Simulation summary

r2SCAN+rVV10 predicts that TiTaS<sub>3</sub>Se (P3m1, #156) has an average volume per atom of 20.0 Å³/atom.

PET-MAD-S 1.6 (machine-learned potential) predicts that Sr<sub>5</sub>SeS<sub>3</sub>Te (Cm, #8) has an average volume per atom of 30.1 Å³/atom.

HISS gives In<sub>4</sub>Al<sub>2</sub>N<sub>3</sub>Sb<sub>3</sub> (P3m1, #156) an average volume per atom of 21.9 Å³/atom.

HSE predicts that ScFeO<sub>3</sub> (Amm2, #38) (remark: not the ground state) has an average volume per atom of 12.8 Å³/atom.

HSE gives Pt<sub>2</sub>B (P4/mmm, #123) an average volume per atom of 12.8 Å³/atom.

As measured, unstrained CoFe (Pm-3m) has a volume of 11.66 Å³/atom (diffraction). rev-vdW-DF2 gives B2 CoFe (Pm-3m, #221) ((110) plane strained biaxially by -2.4%) an average volume per atom of 10.8 Å³/atom.

BEEF-vdW gives Cu<sub>2</sub>HgSiSe<sub>4</sub> (I-42m, #121) an average volume per atom of 23.9 Å³/atom.

GFN1-xTB (tight binding) gives Cu4LiI5 (R-3m) an average volume per atom of 24.6 Å³/atom.

r²SCAN predicts that InAl<sub>4</sub>P<sub>4</sub>Sb (R3m, #160) has an average volume per atom of 23.2 Å³/atom.

PET-MAD-S 1.6+D3(BJ) (machine-learned potential) predicts that Cd<sub>4</sub>Mg<sub>3</sub>Se<sub>2</sub>Te<sub>5</sub> (R3m, #160) has an average volume per atom of 31.9 Å³/atom.

HSEsol gives ScZr<sub>2</sub>ZnCu<sub>2</sub>Al<sub>3</sub> (Amm2, #38) an average volume per atom of 16.6 Å³/atom.

r2SCAN+rVV10 predicts that PtSi2 (Pnnm) has an average volume per atom of 15.9 Å³/atom.

GFN1-xTB (tight binding) gives MoSSe (P3m1) (remark: doubtful: it relaxed to a cell whose proportions differ from the given one's by over 8%) an average volume per atom of 19.0 Å³/atom.

HSE12s predicts that Fe6Co4NiPd (C2/m) (remark: doubtful: the cell isn't fully relaxed) has an average volume per atom of 12.7 Å³/atom.

DFT-LDA predicts that MgCd<sub>2</sub>ZnSe<sub>4</sub> (Pm, #6) (P = 0.5 GPa) has an average volume per atom of 25.4 Å³/atom.

DFT-LDA gives YZnPS (R-3m) an average volume per atom of 20.4 Å³/atom.

r²SCAN gives In<sub>4</sub>Al<sub>2</sub>NSbAs<sub>4</sub> (Pm, #6) (+0.5% [100] uniaxial strain) an average volume per atom of 25.1 Å³/atom.

r2SCAN+SOC predicts that LaSc<sub>2</sub>Cu (P4mm, #99) has an average volume per atom of 24.3 Å³/atom.

r²SCAN predicts that InGa<sub>4</sub>P<sub>3</sub>As<sub>2</sub> (R3m, #160) (+1.5% [11-20] uniaxial strain) has an average volume per atom of 22.5 Å³/atom.

SevenNet-0 (machine-learned potential) gives SrZn2N2 (P-3m1) an average volume per atom of 13.8 Å³/atom.

GGA-PBEsol predicts that Sn5Si7 (P3m1) has an average volume per atom of 25.6 Å³/atom.

SOGGA gives TiTa (Imma, #74) an average volume per atom of 16.9 Å³/atom.

rVV10 predicts that NbS2 (R-3m) (at 1 GPa) has an average volume per atom of 19.9 Å³/atom.

HSE predicts that Cd2Ag3 (Immm) has an average volume per atom of 18.9 Å³/atom.